DFT results

BiI (bismuth monoiodide) (P6_3/mmc) by vdW-DF-cx (remark: doubtful: it includes the strain energy of another functional's geometry) => ΔE_f 0.25 eV/atom; vs experiment: BiI (C2/m): formation enthalpy -13.33 kcal/mol (298 K)
Mg2YVO6 (Cmcm) by PBE+U => highest spin magnetic moment among all atomic sites 0.000 μB
Ni2Ge (dinickel germanide) (P6_3/mmc), at 6 GPa by DFT (PBE) => density of states N(E) averaged over approximately E_F ± 0.2 eV 0.604 states/eV per atom
matlockite PbFCl, -3% axial strain in the [001] direction by DFT (PBEsol) => lowest optical-branch frequency at the BZ center (negative for an imaginary mode) 46.83 cm⁻¹, one-third of the trace of the high-frequency dielectric tensor 4.822, orientationally averaged refractive index in the long-wavelength limit 2.196, refractive index difference n_e − n_o -0.103; vs experiment: unstrained PbFCl (P4/nmm): refractive index 2.15 (single crystal, at 420 nm)
Cs2PdCl4 (cesium tetrachloropalladate(II)) (P4/mmm) by DFT (PBE) => lowest optical-branch frequency at the BZ center (negative for an imaginary mode) 47.51 cm⁻¹
HgCd2S2Se (P3m1) by DFT (PBEsol) (remark: without LO-TO splitting) => highest-frequency Γ mode without LO–TO splitting 286 cm⁻¹
Ge2SnTiO6 (R3m) by DFT (PBEsol) => computed energy gap 1.49 eV
L12 Pd3Sn (Pm-3m), +0.5% uniaxial strain along [111] by MACE-MPA-0+D3(BJ) (machine-learned potential) (remark: without LO-TO splitting) => highest-frequency Γ mode without LO–TO splitting 211 cm⁻¹
ordered VGe0.25Si1.75 (C2) by PET-OMat-S (machine-learned potential) => average volume per atom 13.1 Å³/atom
Sr2PdZnSi6 (Cm), at 10 GPa by MS2 => density of states N(E) averaged over approximately E_F ± 0.2 eV 0.206 states/eV per atom
O3-NaScO2, +3% equibiaxial strain in (0001) by DFT (PBEsol) => ε(0) 20.2
Ga4SeS3 (P3m1), +1.5% biaxial strain in the (0001) plane by DFT-LDA => computed energy gap 0.82 eV
FeNiB2 (Amm2), -1% equibiaxial strain in (001) by DFT (PBEsol) => average volume per atom 7.7 Å³/atom
Li3BaGaTe4 (P-43m), fixed Li3SrGaTe4 cell by DFT (PBEsol) => mean nearest-neighbour distance 2.745 Å, mean Ba-site bond distance (CN = 10) 3.183 Å
scrutinyite (lead dioxide), +1% equibiaxial strain in (100) by DFT (PBEsol) => a 5.013 Å, b-axis lattice constant 5.988 Å, cell length c 5.535 Å, crystallographic density D_x 9.561 g/cc, mean nearest-neighbour distance 2.150 Å, minimum distance from Pb to its nearest neighbors 2.150 Å; vs experiment: PbO2 (Pbcn): a = 4.948, b = 5.951, c = 5.497 Å (diffraction, on the paper's own axes); unstrained PbO2 (α, columbite, Pbcn): density 9.8 g/cm³ (X-ray density)
InSbSTe2, atomically thin sheet by revTPSS (remark: doubtful) => IP 5.86 eV